DFT results

TlCuSe (Pnma)
functional: HSE06
net moment: 0.00 μB/atom

cubic Sc$_{3}$SnB (Pm$\bar{3}$m)
functional: r2SCAN+rVV10
volume: 19.9 Å³/atom
expt.: volume = 19.10 Å³/atom (diffraction)

rhombohedral CsAu$_{2}$Zn (R$\bar{3}$m)
functional: r2SCAN+rVV10
volume: 28.7 Å³/atom

hexagonal ScWC$_{2}$ (P6$_{3}$/mmc)
functional: anisotropic Eliashberg theory in PBEsol
superconducting temperature by anisotropic Eliashberg theory: 34.2 K

trigonal TaWC (P3m1)
functional: r2SCAN
density: 15.93 g/cm³
energy above competing phases: 98 meV/atom
cohesive energy: 8.21 eV/atom
states at Fermi level: 0.32 per eV per atom

hexagonal Ca$_{2}$Cu$_{2}$I (P$\bar{6}$m2)
functional: r2SCAN+rVV10
share of sunlight that a flat surface absorbs: 49 %
plasmonic quality −ε1/ε2 at 633 nm: 0.22
reflectance at 633 nm: 57 %

RbFeSe2 (I-42d)
functional: r2SCAN+rVV10
largest atomic moment: 3.44 μB
magnetisation: 0.00 T
lead of parallel spins over the best other order: -461 meV per magnetic atom
expt.: RbFeSe2 (C2/c): ordered moment = 2.66 μB (for Fe, by neutron diffraction)

monoclinic Ba$_{8}$Ti$_{3}$SiS$_{16}$ (Pm)
functional: r2SCAN with independent particles and HSE06's gap
electronic permittivity by independent particles: 5.25
Abbe number: 11.0
spread of the onset of absorption between polarisations: 0.05 eV
limiting solar efficiency of a film 500 nm thick: 2.6 %
absorption coefficient at 589 nm: 0.00 per μm

rhombohedral AcGaO$_{3}$ (R$\bar{3}$c)
functional: r2SCAN
density: 9.30 g/cm³
energy above competing phases: -46 meV/atom
cohesive energy: 5.94 eV/atom

cubic ScMgRh$_{2}$ (Fm$\bar{3}$m)
functional: r2SCAN
phonon-limited resistivity at 300 K: 4.7 μΩ cm

rhombohedral Ba$_{2}$LaSbO$_{6}$ (R$\bar{3}$)
functional: PBEsol
remark: without LO-TO splitting
top optical phonon: 699 cm-1

orthorhombic SrBrCl (Pnma)
functional: r2SCAN+rVV10
density: 4.15 g/cm³
energy above competing phases: -27 meV/atom
cohesive energy: 4.29 eV/atom

tetragonal SrTiN$_{2}$ (P4/nmm)
functional: PBEsol
rise of pressure for each kelvin at fixed volume and 300 K by PBEsol: 2.98 MPa/K
absolute value of the mean linear thermal expansion at 300 K by PBEsol: 7.9 10⁻⁶/K

tetragonal BaZn$_{2}$P$_{2}$ (I4/mmm), temperature: 300
functional: Boltzmann equation in PET-MAD, on a structure that the potential relaxed and DFT didn't
share of the lattice thermal conductivity that is tunnelling between modes at 300 K by the Boltzmann equation in a learned potential: 3 %
share of the heat-carrying phonons' scattering that is by four-phonon collisions at 300 K by the Boltzmann equation in a learned potential: 18 %
free path beyond which half of the heat is carried at 300 K by the Boltzmann equation in a learned potential: 21.5 nm

hexagonal SrLaPt$_{2}$Sb$_{2}$ (P6$_{3}$/mmc)
functional: r2SCAN
energy of formation: -1.22 eV/atom

hexagonal YCuSi (P6$_{3}$/mmc), wavelength: 633, thickness: 10
functional: PBEsol
least plasma energy over polarisations: 2.49 eV
ratio of the second-greatest to the greatest of the three principal plasma energies: 1
reflectance at 633 nm: 57 %
plasmonic quality −ε1/ε2 at 633 nm: 0.60
lightness L*: 70
redness a*: 14

hexagonal SrPaN$_{2}$ (P6$_{3}$/mmc)
functional: PBEsol
logarithmic mean energy of the phonons that couple: 22.3 meV
product of λ and the phonons' mean square energy: 276 meV²

bulk Janus 2H-MoSeS
functional: the Wannier-Mott model (on r2SCAN's masses and permittivity)
radius of the exciton by the Wannier-Mott model: 11.1 Å
binding energy of the exciton by the Wannier-Mott model: 0.062 eV

ThSe2 (Pnma)
functional: r2SCAN+rVV10
mean electron mass: 0.74 m_e

hexagonal CsAs$_{4}$O$_{6}$Br (P6/mmm)
functional: r2SCAN+rVV10
density: 4.44 g/cm³
energy above competing phases: -34 meV/atom
cohesive energy: 4.09 eV/atom

orthorhombic CsHfIO$_{6}$ (Imma)
functional: r2SCAN+rVV10
lowest optical vibration: 45 cm⁻¹
highest vibration at Γ, with the longitudinal shift: 866 cm⁻¹

PdPtS2 (P42/m)
functional: r2SCAN
calculated band gap: 0.16 eV

hexagonal (H$_{3}$O)PbI$_{3}$ (P6$_{3}$)
functional: r2SCAN
energy of formation: -0.70 eV/atom

KCd4P3 (P4/mmm)
functional: r2SCAN
net moment: 0.00 μB/atom